With LDA, we obtain for a two-dimensional structure of indium monoselenide a lowest optical phonon at the zone centre (negative if imaginary) of 36.75 cm⁻¹.

With PBE, we obtain for bismuth oxysulfide (I4/mmm) an electron effective mass of 0.19 m_e.

Calculations on iron phosphorus trisulfide (C2/m) (under biaxial strain of -2.4% in the (001) plane) with rev-vdW-DF2 (remark: not the ground state) yield a volume of 18.1 Å³/atom. In experiments on unstrained FePS3 (C2/m), the volume is 19.73 Å³/atom (diffraction).

With PET-OMat-S (machine-learned potential), we obtain for CuZr (Pm$\bar{3}$m) (under biaxial strain of +3% in the (111) plane) a volume of 18.0 Å³/atom.

Calculations on HfZrCN (P3m1) with PBE yield a formation energy of -1.22 eV/atom.

With PET-MAD-S 1.6 (machine-learned potential), we obtain for B20 CoSi (P213) a bulk modulus of 213 GPa. Experiment gives CoSi (P213) a bulk modulus of 207 GPa.

With HSE06@PBE, we obtain for LaLuO3 (P3m1) a theoretical band gap of 6.04 eV. In the lab, LaLuO3 (perovskite, Pnma) shows an optical gap of 5.6 eV.

Calculations on CsCdBr3 (P63/mmc) (+1% uniaxial strain along [0001], other dimensions held) with PET-OMAD-S (machine-learned potential) yield an energy relative to the unstrained cell of 0.303 meV/atom and a uniaxial stress, positive in tension of 0.293 GPa.